Computed values

| formula | symmetry | case | experimental value | functional | calculated VBM–CBM gap [eV] |
|---|---|---|---|---|---|
| Cd<sub>3</sub>ZnSe<sub>4</sub> | P-43m | - | - | hybrid DFT (HSE06) | 1.7 |
| TiSi3C4 | P3m1 | +1.6% uniaxial strain along [0001] | - | DFT (LDA) | 0.8 |
| c-BN | - | -0.5% equibiaxial strain in (111) | unstrained BN (zincblende, F-43m): band gap 6.4 eV (300 K, indirect) | DD-RSH-CAM | 6.7 |
| wurtzite ZnTe | P6<sub>3</sub>mc | +1.5% biaxial strain parallel to (10-10), zero out-of-plane strain | ZnTe (P63mc): band gap 2.3 eV (nanostructure, micro-photoluminescence of single nanowires at room temperature) | hybrid DFT (HSE06) | 2.0 |
| ScPd<sub>2</sub>Si<sub>2</sub> | I4/mmm | - | - | DFT (r2SCAN) | 0.0 |
| PbSnS<sub>2</sub> | R-3m | +1.5% biaxial strain parallel to (0001), zero out-of-plane strain | unstrained PbSnS2 (Pnma): optical gap 1.05 eV | DFT (PBEsol) | 0.0 |
| Na<sub>2</sub>Mg<sub>2</sub>Si<sub>2</sub>O<sub>7</sub> | P-31m | - | - | GW (G₀W₀@r2SCAN) | 7.1 |
| ZnIr<sub>2</sub>Ga | Fm-3m | with the lattice vectors of ZnCo<sub>2</sub>Ga | - | DFT (r2SCAN) | 0.0 |
| KNbSe2 | P63/mmc | on the lattice of KNbS2 | - | hybrid DFT (HSE06) | 1.5 |
| LuHBr<sub>2</sub> | P6<sub>3</sub>/mmc | - | - | HSE06+D3 | 4.7 |
| Cd2Zn2SeTe3 | Cm | - | - | DD-r2SCANH | 1.7 |
| RbBaSbCl<sub>6</sub> | P312 | - | - | r2SCAN0 | 5.3 |
| Cu<sub>2</sub>TlAlTe<sub>4</sub> | I-42m | - | - | HISS+SOC | 0.4 |
| SiSn | P6<sub>3</sub>mc | - | - | hybrid DFT (HSE06) | 0.9 |
| Pd5Al3 | Cmmm | on the lattice of Ni5Al3 | - | hybrid DFT (HSE06) | 0.0 |
| 1T-PtSe2 | P-3m1 | +1.5% shear strain between [11-20] and [0001] | PtSe2 (1T, P-3m1): band gap 0.62 eV (film, bilayer, scanning tunneling spectroscopy) | LDA (VWN)+SOC | 0.0 |